First-principles data

DFT (PBEsol) gives Sc3ZrRu4 (space group C2/m) a density of states within about 0.4 eV of the Fermi energy of 0.735 states/eV per atom, a G_VRH of 70.21 GPa, a VRH-averaged elastic modulus E of 184.9 GPa, a Voigt-Reuss-Hill Poisson ratio ν_VRH of 0.317, an aggregate compressional wave velocity VP of 5.677 km s⁻¹ and a shear sound speed (polycrystalline) of 2.939 km s⁻¹.

optPBE-vdW predicts that GeCu3O4 (space group Pc) has a density of states within about 0.4 eV of the Fermi energy of 0.511 states/eV per atom, an electron spin polarization in an energy window around EF of -28.92 % and a largest local spin magnetic moment μ_spin of 0.314 μ_B.

DFT-LDA gives CoPd2 (space group Immm) (moments aligned in the same direction) a density of states within about 0.4 eV of the Fermi energy of 1.127 states/eV per atom, an electron spin polarization in an energy window around EF of -63.47 % and a largest local spin magnetic moment μ_spin of 2.046 μ_B.

r²SCAN+D3(BJ) gives Nb2Mo3Se10 (space group Cm) (remark: doubtful: the average over energy may be far from the value at the Fermi level itself, and can even change the other way) a density of states within about 0.4 eV of the Fermi energy of 0.280 states/eV per atom.

HSE06 hybrid DFT gives MnPt5Co6 (space group Cmmm) a density of states within about 0.4 eV of the Fermi energy of 0.314 states/eV per atom, an electron spin polarization in an energy window around EF of -32.33 % and a largest local spin magnetic moment μ_spin of 4.056 μ_B.

DFT (PBEsol) gives AgInSe2 (space group Imma) a density of states within about 0.4 eV of the Fermi energy of 0.292 states/eV per atom and an energy relative to the ordered R-3m structure of 10.83 meV/atom.

rMGGAC predicts that Ni2SSe (space group I-4m2) (remark: doubtful: the run may have ended in a false, metastable or unconverged electronic or spin state) has a density of states within about 0.4 eV of the Fermi energy of 0.569 states/eV per atom.

OFR2 gives TiCo6Ge6 (space group P6/mmm) a density of states within about 0.4 eV of the Fermi energy of 0.716 states/eV per atom.

WC predicts that Pt4CoCuAl6 (space group I4/mmm) ((001) biaxial strain, ε = +1%) has a density of states within about 0.4 eV of the Fermi energy of 0.361 states/eV per atom.

DFT-LDA predicts that KCoF3 (space group P4/mmm) has a density of states within about 0.4 eV of the Fermi energy of 0.707 states/eV per atom and a largest local spin magnetic moment μ_spin of 2.496 μ_B. Experimentally, KCoF3 (P4/mmm) has an ordered moment of 3.33 μB (powder, for Co, neutron diffraction).

DFT (PBEsol) gives W6Os7 (space group R-3m) a density of states within about 0.4 eV of the Fermi energy of 0.829 states/eV per atom.

DFT (PBEsol) gives MnCoPd2Cu8 (space group I4mm) a density of states within about 0.4 eV of the Fermi energy of 0.553 states/eV per atom, an electron spin polarization in an energy window around EF of -23.05 % and a largest local spin magnetic moment μ_spin of 3.355 μ_B.